DFT results

the aqueous cleavage of the Si-Ge bond of SiH2(GeH3)-GeH3 (a cluster model of SiGe) by water (helped by NH3) (3 further explicit waters, etchant at 1 mol/L, direct path with no adduct) was studied in r2SCAN-D4/SMD//B3LYP-D4 (remark: this method missed its lab check), where its G(reactant complex) − G(separated reactants) at 25 °C equals 29.1 kJ/mol, its free energy of TS1 with respect to the isolated reactants at 25 °C (Si–O bond forming, Si–Ge bond breaking, hydrogen transfer) equals 71.6 kJ/mol, its ΔG of the intermediate vs. separated reactants (bond broken, new group bound to the center, 25 °C) equals 45.6 kJ/mol, its G(TS2) − G(separated reactants) for H transfer at 25 °C equals 41.0 kJ/mol and its free energy of the product complex with respect to the isolated reactants at 25 °C equals -30.8 kJ/mol.
hafnium silicon selenide in P4/nmm was studied in r2SCAN meta-GGA, where its lattice constant a equals 3.528 Å and its lattice parameter c equals 9.310 Å. In the lab, it shows a = 3.63, c = 8.32 Å.
C_Si-P_Si in low quartz (silicon(IV) oxide) (charge 0, spin 1/2, about C1 symmetry) was studied in PBEsol on HSE06 geometries (remark: this charge is never the stable one), where its total spin population on the C atoms equals 0.61 electrons, its total spin population on the O atoms equals 0.35 electrons, its total spin population on the P atoms equals 0.00 electrons and its total spin population on the Si atoms equals 0.04 electrons.
the breaking of the Si-N bond by HF2⁻(aq) in SiN_x modeled as the cluster SiH(OH)2-NHSiH3 (3 further explicit waters, etchant at 1 mol/L, associative path) was studied in ωB97M-V/SMD//B3LYP-D4 (remark: this method missed its lab check), where its G(reactant complex) − G(separated reactants) at 25 °C equals 14.7 kJ/mol, its G(TS1) − G(separated reactants) for Si–F formation at 25 °C equals 44.7 kJ/mol, its ΔG of the first intermediate (adduct) vs. separated reactants at 25 °C equals 31.0 kJ/mol, its G_rel of the 2nd TS (2 H transfers, T = 25 °C, zero at isolated reactants) equals 56.3 kJ/mol, its Gibbs free energy change from the separated reactants to the second intermediate, an adduct, at 25 °C equals -3.7 kJ/mol and its free energy of the product complex with respect to the isolated reactants at 25 °C equals -23.5 kJ/mol.
Me-amd adsorbed on Cu(111) (Me-amd: N,N'-dimethylacetamidinate) was studied in r2SCAN+rVV10//rev-vdW-DF2 (remark: the same calculation in rev-vdW-DF2 missed its lab check), where its formation energy relative to CH4(g), NH3(g) and H2(g) equals 4.07 eV.
Within PBEsol (partly with r2SCAN force constants) + T-matrix and Boltzmann transport, Bi on C's site in C in Fd-3m (charge +1, no free-carrier scattering, 1e20 defects/cm³) (remark: the same calculation in r2SCAN missed its lab check on dopants that give free carriers; from a small supercell, whose images affect the defect strongly) is found to have a lattice thermal conductivity κL at room temperature in the mass-only approximation for defect scattering of 488 W/mK and a κ_lat at room temperature with the defect modeled as a pure force-constant perturbation of 866 W/mK.
Within r2SCAN meta-GGA, a Ga atom (bonded to 4 O at 1.78 to 1.97 Å) in low-density a-InGaZnO4 (ρ = 5.53 g/cm³) (defect-free, quenched sample 8) (remark: such values missed their lab check; a learned potential made the glass; the sign means little, as η is near 1) is found to have a ⁷¹Ga QCC (C_Q) of -21.4 MHz and an asymmetry ηQ of the quadrupole coupling tensor of 0.92.
Within RPBE//r2SCAN+rVV10, the reaction BH3(g) → BH2* + H* (dissociative adsorption; BH2 goes to the As atom and H to the Si atom) at the two atoms of one dimer (bare Si and bare As) on 2×1-reconstructed clean Si(001) (2.36 nm² cell) (remark: not checked against measurements; the adsorbed state is at another site) is found to have an adsorption energy before reaction (negative if bound) of -1.68 eV.
gaseous SnF3Cl⁻ (doublet, anion of: chlorotrifluorotin) was studied in ωB97X-D3(BJ), where its length of the shortest bond between central Sn and ligand F equals 1.951 Å, its longest Sn–F distance from the central atom to a ligand equals 2.003 Å, its Sn–Cl separation equals 2.517 Å, its smallest Cl–Sn–F valence angle equals 97 deg, its largest ∠Cl–Sn–F equals 159 deg and its narrowest F–Sn–F angle equals 96 deg.
a single Ir adatom on Ru(0001) under 1.5% of biaxial compression was studied in transition-state theory on PBEsol with r2SCAN+rVV10's prefactor (remark: not checked against measurements), where its surface-diffusion hop rate per path, lowest-barrier direction, 25 °C equals 30000 s⁻¹, its surface-diffusion hop rate per path, lowest-barrier direction, 100 °C equals 1.2e+06 s⁻¹, its surface-diffusion hop rate per path, lowest-barrier direction, 250 °C equals 7.8e+07 s⁻¹ and its surface-diffusion hop rate per path, lowest-barrier direction, 400 °C equals 7.9e+08 s⁻¹.
L12 MgAg3 in Pm-3m was studied in r2SCAN + SOC + Boltzmann transport (remark: the same calculation in r2SCAN missed its lab check), where its phonon-limited electrical resistivity at 295 K equals 3.07 μΩ·cm, its phonon-limited electrical resistivity at 373 K equals 3.91 μΩ·cm and its phonon-limited electrical resistivity at 673 K equals 7.19 μΩ·cm.
Within HSE06-D3(BJ)//r2SCAN+rVV10, the reaction Al(NH2)3* → Al vacancy + Al(NH2)3(g) at a top Al atom (originally bonded to 5 F) on α-AlF3(01-12) at its fivefold site (1.92 nm² cell) (remark: not checked against measurements; a state may be metastable) is found to have an etch product desorption energy of 5.48 eV.
One triplet O2 molecule in methyl-terminated OSG (SiCOH) with Me/Si ≈ 0.33 (Si30C10O55H30 cell) (at one cell's lowest site, centred 2.65 Å from the nearest atom of the undisturbed glass, closest contact O to H 2.66 Å) was studied in r2SCAN on r2SCAN+rVV10 geometries (remark: not checked against measurements; the glass is a bond-switching model; the search can miss sites where the gas takes an electron or reacts), where its solution energy E_sol (gas-phase reference, negative = bound) equals -0.07 eV.
Within transition-state theory on rev-vdW-DF2//r2SCAN+rVV10, MoO2Cl2 adsorbed on a full inhibitor layer of acetic acid (bound by AcOH → C2H3O2* + H*; 3.2 per nm²), less one molecule per cell, on bare TiSi2 (C54) (001) (1.57 nm² cell, gas at 10 Pa) (remark: not checked against measurements; its electronic state is in doubt; the slab has a lower form; with estimated vibrations) is found to have a log10 of the equilibrium fractional coverage of the molecular (non-dissociated) precursor state at 400 °C, ignoring its reactions of 0.0.
One impact of a neutral 50 eV Ar atom on Cl-terminated Si(100)-(2×1) (one Cl per dimer atom) (incident along the normal, aimed at a point 0.1 Å from the highest atom, which is Cl, on a line that passes 0.10 Å from Cl 1.9 Å above the top and 0.67 Å from Si at the top, slab at 0 K, depths below the host's highest atom, negative above it) was studied in r2SCAN molecular dynamics (remark: one trajectory, not a mean), where its E_kin,slab(t = 508.8 fs) equals 10.71 eV.
Within DD-RSH-CAM, C on N's site in BN in F-43m is found to have a r_min(C–B), charge state q = +1 of 1.58 Å, a carbon displacement from the lattice site in the +1 charge state of 0.08 Å, a r_min(C–B), charge state q = 0 of 1.55 Å and a carbon displacement from the lattice site in the 0 charge state of 0.07 Å.
One He atom in low-k organosilicate glass (SiCOH) with a 1:1 CH3:Si ratio (Si22C22O33H66 supercell) (at one cell's bottleneck, in a ring of 14 Si and 14 O atoms, centred 1.59 Å from the nearest atom of the undisturbed glass, closest contact He to H 2.17 Å) was studied in r2SCAN on r2SCAN+rVV10 geometries (remark: not checked against measurements; the glass is a bond-switching model), where its bottleneck energy of the easiest permeation path through the glass, relative to the permeant in vacuum equals 0.27 eV and its bottleneck energy of the easiest diffusion path through the glass, relative to the most stable site equals 0.26 eV.
An O atom (neighbours Ga at 1.83 Å (which has 4 O), Ga at 1.85 Å (3 O); 2.67 Å from the defect) at interstitial H (charge -1; as H on metal; nearest metals Ga at 1.5 Å, Ga at 2.7 Å, In at 2.8 Å, Ga at 3.0 Å and Ga at 3.0 Å) in amorphous In-Ga-Zn oxide (In:Ga:Zn = 1:2:1) was studied in LAK ΔSCF on r2SCAN geometries (remark: not checked against measurements; a learned potential made the glass; usually not the lowest form at this charge; includes a lasting rearrangement of the glass; without the cell's charged background, about 0.2 eV higher per unit of positive charge), where its oxygen 1s core-level binding energy minus its mean value in the film without defects equals -0.65 eV.
The etch step *IrO + *O → IrO2(g) (the Ir is an adatom, and takes O from the terrace) on O-covered Ir(111) (3.9 O atoms per nm² on the terrace) (1.02 nm² cell) was studied in RPBE//r2SCAN+rVV10 (remark: not checked against measurements; a structure isn't fully relaxed; the open-shell product is less sure), where its product desorption energy, starting from its lowest-energy adsorption mode found equals 2.73 eV.
Within r2SCAN meta-GGA, He trapped at a vacancy in Rh in Fm-3m (He next to 12 Rh) is found to have a lowest of the three local vibrational mode energies of He (host atoms fixed) of 53 meV, a second-lowest of the three local vibrational mode energies of He (host atoms fixed) of 53 meV and a highest vibrational mode energy ħω of He (host atoms fixed) of 53 meV.
Within optB88-vdW//rev-vdW-DF2, the reaction 3 Ir(EtCp)(cod)(g) + 5 SiH4(g) → Ir3Si5(s) + 3 cyclo[C(CHCH3)CHCHCHCH](g) + 3 CHCCCH(g) + 6 C2H2(g) + 41/2 H2(g) (cod: 1,5-cyclooctadiene) (remark: this method missed its lab check, putting depositions too far uphill) is found to have a ΔE_elec of reaction of 26.07 eV, a reaction free energy at 200 °C with each gas at 1 bar of 5.30 eV, a reaction free energy at 300 °C with each gas at 1 bar of 1.70 eV and a reaction free energy at 400 °C with each gas at 1 bar of -1.96 eV.
Within harmonic transition-state theory on optB88-vdW//rev-vdW-DF2, the reaction NH2* + O* → NH* + OH* on the Mo(110) surface (remark: the same calculation in rev-vdW-DF2 missed its lab check on barriers) is found to have a lg(kf/s⁻¹) at 200 °C, site-normalised, unit coverages of 2.9, a lg(kf/s⁻¹) at 300 °C, site-normalised, unit coverages of 4.7, a lg(kf/s⁻¹) at 400 °C, site-normalised, unit coverages of 5.9 and a log10 of the reverse reaction rate per site in s⁻¹ at unit coverages and 300 °C of 6.3.
Within r2SCAN ΔSCF on r2SCAN+rVV10 geometries, a surface Hf atom (bonded to 6 O and H, and to C of the adsorbate; 1.5 Å below the adsorbate-free surface's top heavy atom) beside intact adsorbed HfCp(NMe2)3 on bare m-HfO2(-111) surface (coverage 0.76 per nm²) (remark: its lab check passed, but had no case like this; less sure for a transition metal in a compound) is found to have a Hf 4f7/2 chemical shift referenced to the substrate's own Hf 4f7/2 line of 0.01 eV, a Hf 4f7/2 BE shift from the substrate line (initial-state part only) of 0.01 eV and a final-state (screening) contribution to the Hf 4f7/2 binding energy shift from the substrate line of 0.00 eV.
Within HSE06 hybrid DFT, a Cu_Si center in sinoite (disilicon dinitride oxide) (charge -1, spin 1, about C1 symmetry, nucleus: N with 2 Si at 1.68 to 1.69 Å and 1 Cu at 1.91 Å, 1.91 Å from the atom with the most spin) is found to have an isotropic hyperfine parameter A_iso of ¹⁴N of 25.2 MHz, a ¹⁴N anisotropic hyperfine constant b (A∥ = a + 2b) of 5.80 MHz, a ¹⁴N quadrupole coupling constant e²qQ/h of -2.78 MHz, an asymmetry of the EFG tensor of 0.63, an integrated spin magnetization in the atom's Voronoi volume of 0.235 electrons and a Ns↑ − Ns↓ in the atom's PAW sphere of 0.020 electrons.